[r2SCAN] Cu6V2S4TeSe3 in Cm: volume = 21.0 Å³ per atom
[HSE06] SrMg5Se6 in C2/m: volume = 22.0 Å³ per atom
[SevenNet-0 (machine-learned potential)] Al4 Mg3 Pt2 in C2/m: volume = 17.0 Å³ per atom
[PET-OMat-S (machine-learned potential)] Ca2 Co2 N3 in C2/m, at 10 GPa: volume = 11.8 Å³ per atom
[r2SCAN] rhombohedral La2MnNiO6 in R-3: volume = 11.5 Å³ per atom
[MACE-MPA-0 (machine-learned potential)] Mg5SSeTe3 in R3m: volume = 30.6 Å³ per atom
[PET-OMAD-S (machine-learned potential)] IrRhZnAl in P-43m: volume = 13.2 Å³ per atom
[r²SCAN+D3(BJ)] Hf1 Se6 Ta1 Zr1 in P3m1: volume = 24.1 Å³ per atom
[OFR2] Sr2Pd4ZnGe3 in P-4m2: volume = 19.3 Å³ per atom
[rVV10] C19 Cr2 Fe3 O19 Sb2 in P-1, [010] axis strained uniaxially by -3% (remark: doubtful: the cell isn't fully relaxed): volume = 15.5 Å³ per atom [measured: unstrained C19 Cr2 Fe3 O19 Sb2 (P-1): volume 16.67 Å³/atom (293 K, diffraction)]
[HSE06] In4AlP3Sb2 in Imm2: volume = 28.0 Å³ per atom
[r2SCAN] ordered PbCd0.5Zn0.5Se2 in Pm: volume = 31.6 Å³ per atom
[PBEsol] Rh7 Zn1 in Fm-3m: volume = 13.5 Å³ per atom
[PBEsol+D3] SC16 GaAs in Pa-3: volume = 20.7 Å³ per atom [measured: GaAs (F-43m): volume 22.59 Å³/atom (diffraction)]
[PBEsol] Co4 Ni3 Pt1 in C2/m, ε_biax = -0.75% in the (100) plane: volume = 11.0 Å³ per atom
[LDA] Ir2 O8 Ti1 W1 in Cmm2: volume = 10.5 Å³ per atom